DFT results

crystal	space group	lab value	functional	volume per atom [Å³/atom]
LiNi₂ZnB₂	#38	-	r2SCAN	10
vacancy-ordered double perovskite cesium hexachlorotellurate(IV)	#225	volume 31.65 Å³/atom (diffraction)	r2SCAN+rVV10	31
Ba₂Mg₃GeSb₂	#194	-	r2SCAN	32
Na₂InAlTe₄	#121	-	r2SCAN+rVV10	30
Cs₂ScGaBr₆	#225	-	r2SCAN+rVV10	35
SrPb2AuO6	Cmmm	-	r2SCAN	15
CaZrH₄	#123	-	r2SCAN	11
Sc₂HfAs₂Te	#194	-	r2SCAN	22
ThPN	#63	-	HSE06	18
Pb₂GaI₅	#156	-	rev-vdW-DF2	41
CsBaSb	#187	-	r2SCAN+rVV10	54
calcium nitride fluoride (Ca₂NF)	#166	-	r2SCAN+rVV10	15
Ca₂NbO₃N	#29	-	r2SCAN	14
cadmium phosphorus triselenide (Cd₂P₂Se₆)	#148	-	HSE06+D3	23
K2SnTe2	Immm	-	r2SCAN+rVV10	37
ZnGa3	Pm-3m	-	r2SCAN	17
TcRuAl2	Fm-3m	-	PBEsol	14
calcium magnesium tungstate (Ca₂MgWO₆)	#146	Ca2MgWO6 (P21/c): volume 11.60 Å³/atom (293 K, diffraction)	LDA	11
GaBrCl₂	#12	-	rev-vdW-DF2	30
CsAg2PS4	C2	-	PBEsol	26
indium(II) selenide (InSe)	#12	-	r2SCAN+rVV10	29
Sc₂Cu	#140	-	r2SCAN	20
CsLiTe	#187	-	HSE06	38
AgCa2YS4	I4/mmm	-	HSE06	22